Calculated properties

VAu₂ (space group Cmcm) was studied in PBE, where its energy of formation equals -0.04 eV per atom.
rhombohedral Bi₂Te₃ (space group R3̄m) (on the r2SCAN+rVV10 structure) was studied in DD-RSH-CAM (remark: without spin–orbit coupling, which may invert its bands), where its computed band gap equals 0.71 eV. When it is measured, the band gap is 0.13 eV (rhombohedral tetradymite, earlier experiments).
rock-salt BaTe (space group Fm3̄m) (on the r2SCAN+rVV10 structure) was studied in DD-r2SCANH with spin-orbit coupling, where its computed least direct gap equals 2.97 eV.
Cs₂AgBiBr₆ double perovskite was studied in PET-OMAD, harmonic, on a structure that the potential relaxed and DFT didn't (remark: without LO-TO splitting), where its top optical phonon equals 174 cm⁻¹. In the lab, it shows a highest zone-centre phonon of 177.3 cm⁻¹ (single crystal, multi-wavelength Raman spectroscopy).
Within PBEsol, MgCr₂O₄ (space group Cmcm) is found to have an elastic constant C33 of 382 GPa, an elastic constant C44 of 120 GPa and an elastic constant C66 of 128 GPa.
Pt₂B (space group P6₃/mmc) was studied in B3LYP, where its energy of formation equals -0.20 eV per atom.
Within PBE+D3, Ba₃Cr₂O₈ (space group R3̄m) is found to have a volume of 15.7 Å³ per atom. Experimentally, it has a volume of 15.68 Å³/atom (296 K, diffraction).
monoclinic CrS was studied in OFR2, where its spin moment of Cr equals 3.06 μB. Measurements on it find an ordered moment of 3.4 μB (monoclinic, for Cr, neutron diffraction).